Simulation summary

Formula	Space group	Case	Method	Result	measured
tetragonal lithium sulfide	P42/mnm	-	DFT (r2SCAN)	average volume per atom 18.1 Å^3/atom	Li2S (Fm-3m): volume 15.62 Å³/atom (diffraction)
HfOsN4	Cmcm	-	r2SCAN+rVV10	density 8.33 g/cm³; formation energy with respect to competing phases 505 meV/atom; cohesive energy 6.00 eV per atom	-
triclinic CaMo3Se4	P-1	-	hybrid DFT (HSE06)	calculated minimum vertical gap between the valence and conduction bands 1.78 eV; calculated band gap in the presence of spin-orbit coupling 1.69 eV	-
monoclinic Tl2MoO6	C2/c	-	DFT (r2SCAN)	magnetic moment per atom 0.00 μ_B/atom	-
hexagonal Ti3W10C13	P-6	-	DFT (r2SCAN)	average volume per atom 10.5 Å^3/atom	-
trigonal Ra3Ga3NbSi2O14	P321	-	hybrid DFT (HSE06)	calculated minimum vertical gap between the valence and conduction bands 5.18 eV	-
monoclinic ordered Hf0.5Zr0.5O2	P21	neutral O monovacancy	DFT (r2SCAN)	M_tot(with vacancy) − M_tot(pristine) 0.00 μB	-
rhombohedral Y3IrO6	R-3	-	hybrid DFT (HSE06)	magnetic moment per atom 0.00 μ_B/atom	-